Simulation summary

Crystal, Space group, Case, Functional, Remark, Result, experiment
AuNa₂, "I4/mcm, no. 140", -, DFT-LDA, -, lowest zone-center optical phonon frequency (negative if imaginary) 69.56 cm⁻¹, -
RuMoN2, R-3m, at 8 GPa, r²SCAN, -, mean atomic volume 9.7 Å³/atom, -
4H-Ag, P63/mmc, -, PET-OMat-S (machine-learned potential), -, lowest zone-center optical phonon frequency (negative if imaginary) 47.96 cm⁻¹, -
ordered Hg₀.₇₅Zn₀.₂₅, "I4/mmm, no. 139", -, GGA-PBEsol, -, density ρ 13.22 g/cm³; average nearest-neighbor distance 3.089 Å; lattice parameter a 4.369 Å; c 8.782 Å; minimum nearest-neighbour distance for Hg 3.089 Å, -
In₂SnS₂Te₂, "I-4m2, no. 119", -, SCAN, -, N(E) within ~0.2 eV of EF 0.239 states/eV per atom, -
NbTa₂N₃, "P3, no. 143", "uniaxial [11-20] strain of -2.4%, laterally clamped", GGA-PBEsol, -, strain energy Es 11.70 meV atom⁻¹; longitudinal stress in uniaxial tension (+) or compression (−) -13.67 GPa, -
ZB indium phosphide, -, -, GFN1-xTB (tight binding), -, modulus of rigidity (Hill average) 25.97 GPa; polycrystalline Young's modulus (Hill) 69.10 GPa; elastic modulus C11 91.41 GPa; elastic modulus C12 56.31 GPa; elastic modulus C44 33.76 GPa; ν_VRH 0.331, "shear modulus = 36.5 GPa (zincblende, isotropic polycrystal average), Young's modulus = 93.8 GPa (zincblende, isotropic polycrystal average), C11 = 102.2 GPa (zinc blende, 300 K), C12 = 56 GPa, C44 = 45.6 GPa (298 K), Poisson's ratio = 0.292 (isotropic average of measured elastic constants)"
ordered W₀.₅Mo₀.₅S₂, "P-6m2, no. 187", "(0001) biaxial strain, ε = +1.5%", PET-OMat-S+D3(BJ) (machine-learned potential), -, strain energy Es 6.469 meV atom⁻¹; mean in-plane normal stress in the tension-positive convention 3.858 GPa, -
ordered Cd₀.₅Zn₀.₅S, "R3m, no. 160", -, WC, -, mean atomic volume 22.2 Å³/atom, -
NiAg, R-3m, "+3% biaxial strain in the (11-20) plane, other dimensions held", SevenNet-l3i5 (machine-learned potential), -, strain energy Es 21.55 meV atom⁻¹; mean in-plane normal stress in the tension-positive convention 7.180 GPa, -
Mn₃Ge, "Pm-3n, no. 223", +1% [001] uniaxial strain, GGA-PBEsol, -, mean atomic volume 11.2 Å³/atom, -
TiPbSr₂O₆, "I4/m, no. 87", -, GGA-PBE, doubtful, orientationally averaged effective hole mass (harmonic average) 2.446 m₀, -
rock-salt ZrN, Fm-3m, +1% biaxial strain in the (001) plane, r²SCAN, -, mean atomic volume 12.3 Å³/atom, unstrained ZrN (Fm-3m): volume = 11.99 Å³/atom (diffraction)
Sn₂ZrBa₃O₉, "P4/mmm, no. 123", at 6 GPa, PET-OMat-S (machine-learned potential), -, mean atomic volume 14.3 Å³/atom, -
diamond-structure lead, "Fd-3m, no. 227", -, GGA-PBE, without LO-TO splitting, highest-frequency Γ mode without LO–TO splitting 105 cm⁻¹, -
lanthanum tantalate, "P2/c, no. 13", "uniaxial [001] strain of +1%, laterally clamped", GGA-PBEsol, -, "theoretical direct gap Eg,dir 4.160 eV", -
ordered Sn₀.₁₂₅Si₀.₈₇₅C, "P3m1, no. 156", -, DFT-LDA, -, conduction-band effective mass 0.40 m₀, -
SnTiS₄, "P3m1, no. 156", -, GLLB-SC, -, conduction-band effective mass 0.79 m₀, -
SnSeTe, -, "sheet, +2.4% biaxial strain in its plane", PW91, -, N(E) within ~0.2 eV of EF 0.298 states/eV per atom; average in-plane stress (tensile positive) 1.212 N/m, -
rock-salt lithium chloride, "Fm-3m, no. 225", at 3 GPa, mBJ, doubtful, orientationally averaged effective hole mass (harmonic average) 1.305 m₀, -
CuPtCo, "P3m1, no. 156", "(0001) biaxial strain, ε = +1.5%", GGA-PBE, -, N(E) within ~0.2 eV of EF 1.032 states/eV per atom; Fermi-surface average of vF 3.355 10⁵ m/s; spin polarization P close to the Fermi level -63.77 %; maximum local spin moment 1.810 μ_B; strain energy Es 7.329 meV atom⁻¹; mean in-plane normal stress in the tension-positive convention 5.605 GPa, -
Cd₂CaSb₂, "P-3m1, no. 164", -, GGA-PBEsol, -, density ρ 6.093 g/cm³; average nearest-neighbor distance 2.923 Å; lattice parameter a 4.627 Å; c 7.473 Å; avg. NN distance at the Sb site (7 neighbors) 3.015 Å, "a = 4.649, c = 7.597 Å (diffraction)"
cubic barium zirconate, -, at 4 GPa, r²SCAN, without LO-TO splitting, highest-frequency Γ mode without LO–TO splitting 526 cm⁻¹, "BaZrO3 (cubic perovskite, Pm-3m) at ambient pressure: highest zone-centre phonon = 516 cm⁻¹ (single crystal, infrared reflectivity with Kramers-Kronig analysis)"
zirconium diselenide, "P4₂/nmc, no. 137", -, GGA-PBE, without LO-TO splitting, highest-frequency Γ mode without LO–TO splitting 223 cm⁻¹, -
y-yttrium pyrosilicate, -, +1% [100] uniaxial strain, GGA-PBEsol, -, conduction-band effective mass 0.48 m₀, -
AlGa₄YN₆, "P3m1, no. 156", -, PET-MAD-S 1.6 (machine-learned potential), -, enthalpy of formation -0.89 eV atom⁻¹, -
NbTiBa₂O₆, "P4/mmm, no. 123", -, MACE-MPA-0 (machine-learned potential), -, mean atomic volume 13.8 Å³/atom, -
ordered PdSn₀.₅Ge₀.₅, "Pmn2₁, no. 31", -1% [100] uniaxial strain, DFT-LDA, -, mean atomic volume 16.9 Å³/atom, -
Cd₃ZnHg₂SSe₅, "P3m1, no. 156", -, RPBE, -, mean atomic volume 30.0 Å³/atom, -
MgZnSn2O6, R3, -, GGA-PBEsol, -, orientationally averaged effective hole mass (harmonic average) 2.028 m₀; modulus of rigidity (Hill average) 63.51 GPa; polycrystalline Young's modulus (Hill) 167.7 GPa; elastic modulus C11 289.2 GPa; elastic modulus C12 135.8 GPa, -
Ru₂Ta₃, "P4/mmm, no. 123", at 1.5 GPa, GGA-PBEsol, -, ΔV/V0 -0.561 %, -
TcW₃, "Pm-3n, no. 223", -, GGA-PBEsol, -, mean atomic volume 15.4 Å³/atom, -